Computed values

formula, symmetry, system, functional, remark, result, measured
wolframite-type ZnWO4, -, "Zr_W, 1 of 8 replaced", PBEsol, -, substitution energy 1.37 eV, -
monoclinic Mg2Cr2O7 (110) surface, No. 12, 14.8-Å-thick slab, HSE06, -, magnetic moment 0.18 μB per atom, -
monoclinic Gd2OS2, No. 14, -, PET-OMat-S+D3(BJ) (machine-learned potential), -, volume 19.5 Å³ per atom, "volume = 19.89 Å³/atom (293 K, diffraction)"
triclinic Cs2PbO2, No. 2, -, HSE06, -, computed band gap 2.69 eV, -
trigonal K2PbSnAs2 (11-20) surface, No. 156, 6.3-Å-thick slab, HISS+SOC, -, computed smallest direct gap 0.930 eV, -
orthorhombic La2Rh3PtP4, No. 21, "Pt_Rh⁰ (4-fold site), calculated in a cell of 30 atoms", rev-vdW-DF2, -, density of states within about 0.4 eV of the Fermi level 0.446 states/eV per atom, -
monoclinic TcPtO4, No. 14, -, vdW-DF3-opt1, -, density of states within about 0.4 eV of the Fermi level 0.527 states/eV per atom, -
trigonal Sc3InAl2N6, No. 164, "V_Al⁰, calculated in a cell of 48 atoms", r2SCAN, "doubtful: the moment doesn't fit the electron count, so bands are partly filled on this k-mesh", net spin moment of the cell 2.312 μB; largest spin moment on one atom 0.254 μB, -
rhombohedral Bi2SbTe (11-20) surface, No. 166, 11.5-Å-thick slab, LDA, doubtful, work function 4.56 eV, -
monoclinic CaV2O5, No. 11, "Cd_V, 1 of 8 replaced", r2SCAN+rVV10, doubtful: it includes the strain energy of another functional's geometry, substitution energy 4.89 eV, -
tetragonal RuCo2Ni3Al6, No. 107, "V_Al⁰ (site 2 of 3), calculated in a cell of 24 atoms", rMS-RPBEl, -, density of states within about 0.4 eV of the Fermi level 0.377 states/eV per atom; spin polarisation near the Fermi level 20.42 %; net spin moment of the cell 3.227 μB; largest spin moment on one atom 0.871 μB, -
monoclinic CeCoC2 (010) surface, No. 9, 7.8-Å-thick slab, PBEsol, -, work function 3.13 eV, -
tetragonal HfFeGe (001) surface, No. 129, 12.4-Å-thick slab, r2SCAN+rVV10, -, density of states within about 0.2 eV of the Fermi level 0.404 states/eV per atom, -
ZrTiAg, P4/nmm, "(100) surface, 10.4 Å film", r2SCAN, -, surface energy 1.84 J/m², -
cubic Ca3FeO4, No. 221, -, PBEsol, -, volume 12.5 Å³ per atom, -
rhombohedral BaPtZnIn (11-20) surface, No. 160, 6.7-Å-thick slab, r2SCAN, -, density of states within about 0.2 eV of the Fermi level 0.421 states/eV per atom, -